Calculated properties

Compound & Symmetry & System & Method & Result & measured \\
\hline
Ca$_{3}$SiO & Imma & -1% biaxial strain in the (001) plane & r²SCAN+D3(BJ) & volume 20.1 Å³/atom & unstrained Ca3SiO (Pnma): volume 20.98 Å³/atom (diffraction) \\
inverse spinel Cd2SnO4 & Imma & - & GGA-PBEsol & wavenumber of the lowest-lying optical phonon at the Brillouin zone centre (negative if imaginary) 57.97 cm^-1; average lattice thermal conductivity at 300 K 8.240 W/mK; κ$_{l}$,avg (300 K, no isotope scattering) 8.361 W/mK & - \\
MgTi$_{2}$Mo & P4/mmm & - & LAK & density of states within about 0.2 eV of the Fermi energy 0.916 states/eV per atom; average electron speed at the Fermi level 2.708 10⁵ m/s & - \\
PdNb$_{2}$Te$_{6}$ & C2/m & - & optB88-vdW & density of states within about 0.2 eV of the Fermi energy 0.296 states/eV per atom & - \\